Computed values

r2SCAN+rVV10 run on (11-20)-oriented Cs6OCl4 surface [R-3c, rhombohedral] finished: ionization potential = 3.3 eV
r2SCAN+rVV10 run on (100)-oriented InAsSe surface [Pbam, orthorhombic] finished: ionization potential = 5.5 eV
r2SCAN+rVV10 run on yttrium aluminum sulfide YAlS3 [Ama2, orthorhombic], (010)-oriented surface finished: ionization potential = 7.2 eV
DFT (r2SCAN) run on ZnTe [F-43m], (110) surface finished: ionization potential = 5.4 eV [experimental value: ionisation energy = 5.76 eV ((110) face)]
r2SCAN+rVV10 run on (001)-oriented NbS2ICl surface [P-1, triclinic] finished: ionization potential = 5.8 eV
DFT (r2SCAN) run on (10-10)-oriented ordered CuGa0.5Al0.5O2 surface [P-3m1, trigonal] finished: ionization potential = 4.9 eV
DFT (r2SCAN) run on (010)-oriented nickel pyrovanadate surface [P21/c, monoclinic] finished: ionization potential = 7.5 eV
r2SCAN+rVV10 run on magnesium cadmium selenide Mg2CdSe3 [P63mc, hexagonal], (10-10)-oriented surface finished: ionization potential = 6.1 eV
DFT (r2SCAN) run on (110)-oriented double perovskite barium calcium tungstate surface [Fm-3m, cubic] finished: ionization potential = 5.3 eV
r2SCAN+U run on MnWO4 [P2/c], (010) surface finished: ionization potential = 6.0 eV
DFT (r2SCAN) run on rubidium cerium telluride RbCeTe2 [R-3m, rhombohedral], (10-14)-oriented surface finished: ionization potential = 4.0 eV
DFT (r2SCAN) run on (100)-oriented Co4GeO8 surface [F-43m, cubic], spin-restricted finished: ionization potential = 5.2 eV
DFT (r2SCAN) run on (10-10)-oriented Fe-langasite Sr3Fe3TaSi2O14 surface finished: ionization potential = 5.9 eV
DFT (r2SCAN) run on (121)-oriented magnesium hydride surface [Pbca, orthorhombic] finished: ionization potential = 5.6 eV
DFT (r2SCAN) run on LiBiSiO4 [Pna21], (010) surface finished: ionization potential = 6.7 eV
DFT (r2SCAN) run on (131)-oriented Bi2TeO6 surface [Cmce, orthorhombic] finished: ionization potential = 6.8 eV
DFT (r2SCAN) run on (110)-oriented Ca2LaGeN surface [P4/mmm, tetragonal] finished: ionization potential = 1.9 eV
DFT (r2SCAN) run on strontium gold oxide SrAuO2 [C2/m, monoclinic], (021)-oriented surface finished: ionization potential = 5.3 eV
DFT (r2SCAN) run on (0001)-oriented RbK2ScV2O8 surface [P-3m1, trigonal] finished: ionization potential = 6.0 eV
r2SCAN+U run on Ta2VO6 [P42/mnm], (110) surface finished: ionization potential = 4.8 eV
DFT (r2SCAN) run on (010)-oriented CsAsSe2 surface [P21/c, monoclinic] finished: ionization potential = 4.2 eV
r2SCAN+rVV10 run on Ba3Ti2O7 [I4/mmm], (001) surface finished: ionization potential = 3.4 eV
DFT (r2SCAN) run on (101)-oriented Ca2CoGe2O7 surface [P-421m, tetragonal] finished: ionization potential = 4.1 eV
r2SCAN+rVV10 run on MgSeO4 [Cmcm], (112) surface finished: ionization potential = 8.1 eV